First-principles data

Experiment gives Ir (fcc, Fm-3m) a density of 22.42 g/cm³ (293 K).
Q: What does PBEsol give for hcp Ir (space group P63/mmc)?
A: The theoretical density is 22.56 g/cm3, the mean nearest-neighbour distance is 2.708 angstrom, the a-axis length is 2.721 angstrom, the lattice parameter c is 4.412 angstrom and the average Ir-site bond length (12 nearest neighbors) is 2.715 angstrom.

Task: estimate the LDA result for SnGeSe2 (space group Pmc21, #26) (-2% uniaxial strain parallel to [100]).
Answer: harmonic mean of the directional hole effective masses 0.317 m0

In the lab, TiPt (Pm-3m) shows a volume of 16.26 Å³/atom (diffraction).
Q: What does PBEsol give for TiPt (space group P4/mmm, #123)?
A: The volume per atom is 15.4 Å³ per atom.

Q: What does MACE-MPA-0 (machine-learned potential) give for SiSn (space group R3m, #160) (remark: without LO-TO splitting)?
A: The highest Γ-point phonon frequency is 395 cm-1.